[HSE] Ba2GeSe4 (P2_1/m, No. 11): theoretical smallest direct band-gap energy E_g,dir = 2.35 eV, theoretical SOC-corrected band gap = 2.28 eV
[HSE] BiSb3Te6 (R3m, No. 160): theoretical smallest direct band-gap energy E_g,dir = 0.54 eV, theoretical SOC-corrected band gap = 0.12 eV; vs measured: BiSb3Te6 (alloy, R-3m): band gap 0.17 eV (FTIR absorption edge)
[HSE] ZnInAlS4 (P2_1/m, No. 11): theoretical smallest direct band-gap energy E_g,dir = 3.43 eV, theoretical SOC-corrected band gap = 3.26 eV
[r2SCAN+U] Y2Ru2O7 (Fd-3m): theoretical smallest direct band-gap energy E_g,dir = 1.68 eV
[HSE] AgCuCdSiTe4 (I-4, No. 82): theoretical smallest direct band-gap energy E_g,dir = 1.17 eV
[HSE] ilmenite CdSnO3 (R-3): theoretical smallest direct band-gap energy E_g,dir = 2.87 eV; vs measured: band gap 3.07 eV (ilmenite)
[HSEsol] elpasolite Cs2AgScBr6: theoretical smallest direct band-gap energy E_g,dir = 4.31 eV, calculated density = 4.61 g/cm3, decomposition energy ΔE_d (compound minus competing phases) = 4 meV per atom
[HSE] Ag2CdSiTe4 (I-4, No. 82): theoretical smallest direct band-gap energy E_g,dir = 1.44 eV
[HSE] ilmenite-type MgSnO3: theoretical smallest direct band-gap energy E_g,dir = 4.73 eV, theoretical SOC-corrected band gap = 4.51 eV; vs measured: MgSnO3 (phase not stated): optical gap 3.38 eV (film, direct allowed, spray-deposited from 1:1 Mg:Sn solution, annealed at 500 C, Tauc plot)
[HSE] Ba3MgSb2O9 (P6_3/mmc, No. 194): theoretical smallest direct band-gap energy E_g,dir = 4.93 eV, calculated density = 6.38 g/cm3, decomposition energy ΔE_d (compound minus competing phases) = -43 meV per atom
[HSE] BaHfN2 (P4/nmm, No. 129): theoretical smallest direct band-gap energy E_g,dir = 2.36 eV, theoretical SOC-corrected band gap = 2.25 eV, calculated density = 7.99 g/cm3, decomposition energy ΔE_d (compound minus competing phases) = -114 meV per atom; vs measured: smallest direct gap 2.18 eV (298 K, diffuse reflectance), band gap 2.17 eV (polycrystal, optical absorption edge)
[HSE] Lu3TaO7 (C222_1, No. 20): theoretical smallest direct band-gap energy E_g,dir = 5.20 eV
[HSE] KCuTe (P6_3/mmc, No. 194): theoretical smallest direct band-gap energy E_g,dir = 1.75 eV, theoretical SOC-corrected band gap = 1.56 eV
[HSE] AuAsI (P-1, No. 2): theoretical smallest direct band-gap energy E_g,dir = 1.62 eV, theoretical SOC-corrected band gap = 1.12 eV
[HSE] fergusonite LuTaO4 (C2/c, No. 15): theoretical smallest direct band-gap energy E_g,dir = 5.90 eV
[HSE] TlNdSe2 (R-3m) (remark: 4f levels left out): theoretical smallest direct band-gap energy E_g,dir = 2.51 eV, theoretical SOC-corrected band gap = 1.76 eV
[HSE06+D3] Ag2CdSiTe3Se (Cm, No. 8): theoretical smallest direct band-gap energy E_g,dir = 1.26 eV, theoretical SOC-corrected band gap = 1.11 eV, calculated density = 5.96 g/cm3, decomposition energy ΔE_d (compound minus competing phases) = 46 meV per atom
[HSE] NaMg4(AsO4)3 (I-42d, No. 122): theoretical smallest direct band-gap energy E_g,dir = 5.77 eV
[HSE] SrCaSi (Pnma, No. 62): theoretical smallest direct band-gap energy E_g,dir = 0.86 eV, theoretical SOC-corrected band gap = 0.85 eV
[HSE] monoclinic ZrO2 (P2_1/c, No. 14): theoretical smallest direct band-gap energy E_g,dir = 5.26 eV; vs measured: smallest direct gap 5.3 eV (monoclinic, electron energy loss spectroscopy)
[HSE] Ag2ZnSnTe4 (I-4, No. 82): theoretical smallest direct band-gap energy E_g,dir = 0.86 eV, theoretical SOC-corrected band gap = 0.63 eV
[HSE06+D3] CdSbP (C2, No. 5): theoretical smallest direct band-gap energy E_g,dir = 1.52 eV, theoretical SOC-corrected band gap = 0.68 eV, calculated density = 5.88 g/cm3, decomposition energy ΔE_d (compound minus competing phases) = 73 meV per atom
[r²SCAN] YSbSe3 (Pnma): theoretical smallest direct band-gap energy E_g,dir = 1.55 eV
[HSE] TiSnO4 (Cmmm): theoretical smallest direct band-gap energy E_g,dir = 3.47 eV, calculated density = 5.72 g/cm3, decomposition energy ΔE_d (compound minus competing phases) = 34 meV per atom
[HSE] K2Pb2Te3 (I2_13, No. 199): theoretical smallest direct band-gap energy E_g,dir = 1.74 eV
[HSE] δ-SrSiO3: theoretical smallest direct band-gap energy E_g,dir = 6.19 eV
[HSE] MgCdZn2S4 (Pc, No. 7): theoretical smallest direct band-gap energy E_g,dir = 3.34 eV, theoretical SOC-corrected band gap = 3.32 eV
[HSE] Al2SiTe (I-42d): theoretical smallest direct band-gap energy E_g,dir = 1.58 eV, theoretical SOC-corrected band gap = 1.45 eV
[HSEsol] Ga7Al8Sb17 (P1, No. 1), nonmagnetic calculation: theoretical smallest direct band-gap energy E_g,dir = 0.67 eV, calculated density = 4.96 g/cm3
[HSE] SrMgO2 (P4/mmm, No. 123): theoretical smallest direct band-gap energy E_g,dir = 3.50 eV
[HSE] Sn2SiSe6 (Ibam, No. 72): theoretical smallest direct band-gap energy E_g,dir = 2.13 eV, theoretical SOC-corrected band gap = 1.90 eV
[HSE] Na2Zn2Si2O7 (Ama2, No. 40): theoretical smallest direct band-gap energy E_g,dir = 5.65 eV